Calculated properties

We ran DFT (PBEsol) on A-type lanthanum sesquioxide (ε_biax = -1% in the (0001) plane) and found that its a-axis lattice constant is 3.866 Å, its unit-cell edge length c is 6.114 Å, its crystal density is 6.838 g/cm³, its mean NN distance is 2.403 Å, its smallest first-neighbour distance of oxygen is 2.331 Å and its distance from oxygen to the furthest atom in its first coordination sphere is 2.690 Å. When unstrained La2O3 (hexagonal, P-3m1) is measured, a = 3.937, c = 6.13 Å and the density is 6.565 g/cm³.
When BiIr2NbS8 (Pmn2_1) (ε_biax = -1% in the (001) plane) is calculated with r2SCAN+D3(BJ), the a-axis lattice constant is 3.535 Å, the b is 11.93 Å, the unit-cell edge length c is 11.58 Å, the crystal density is 6.415 g/cm³, the mean NN distance is 2.411 Å and the smallest first-neighbour distance of sulfur is 2.312 Å.
We ran DFT (PBEsol) on Co3Cu (P-3m1) (-1.5% biaxial strain in the (11-20) plane) and found that its a-axis lattice constant is 2.444 Å, its unit-cell edge length c is 15.87 Å, its crystal density is 9.595 g/cm³, its mean NN distance is 2.403 Å, its smallest first-neighbour distance of cobalt is 2.383 Å and its distance from cobalt to the furthest atom in its first coordination sphere is 2.501 Å.
We ran DFT (PBEsol) on Ca2NI (R-3m) ([11-20] axis strained uniaxially by -3%) and found that its a-axis lattice constant is 3.753 Å, its unit-cell edge length c is 21.73 Å, its crystal density is 4.239 g/cm³, its mean NN distance is 2.634 Å, its smallest first-neighbour distance of calcium is 2.433 Å and its distance from calcium to the furthest atom in its first coordination sphere is 2.506 Å. In the lab, unstrained Ca2NI (R-3m) shows a = 3.809, c = 21.795 Å.
When InHF2 (P4/mmm) (ε_biax = +3% in the (001) plane) is calculated with DFT (PBE), the a-axis lattice constant is 4.382 Å, the unit-cell edge length c is 3.688 Å, the crystal density is 3.607 g/cm³, the mean NN distance is 2.018 Å, the smallest first-neighbour distance of fluorine is 2.191 Å and the distance from fluorine to the furthest atom in its first coordination sphere is 2.191 Å.
We ran r2SCAN meta-GGA on β-Fe2PO5 (at p = 2.5 GPa) and found that its a-axis lattice constant is 5.322 Å, its unit-cell edge length c is 12.40 Å, its crystal density is 4.209 g/cm³, its mean NN distance is 1.719 Å, its smallest first-neighbour distance of oxygen is 1.525 Å and its distance from oxygen to the furthest atom in its first coordination sphere is 2.043 Å. In experiments on Fe2PO5 (α, Pnma) at ambient pressure, the density is 4.039 g/cm³ (single crystal). In experiments on Fe2PO5 (I41/amd) at ambient pressure, a = 5.336, c = 12.457 Å (293 K, diffraction).
When LiTiV2O6 (Cm) (ε_biax = -2.4% in the (100) plane) is calculated with DFT (PBEsol), the a-axis lattice constant is 12.56 Å, the b is 2.863 Å, the unit-cell edge length c is 5.710 Å, the crystal density is 4.193 g/cm³, the mean NN distance is 1.935 Å and the smallest first-neighbour distance of titanium is 1.876 Å.
When B20 NiSi (P213) is calculated with DFT (PBEsol), the a-axis lattice constant is 4.477 Å, the crystal density is 6.424 g/cm³ and the mean NN distance is 2.348 Å. In experiments on NiSi (Pnma), the density is 5.93 g/cm³.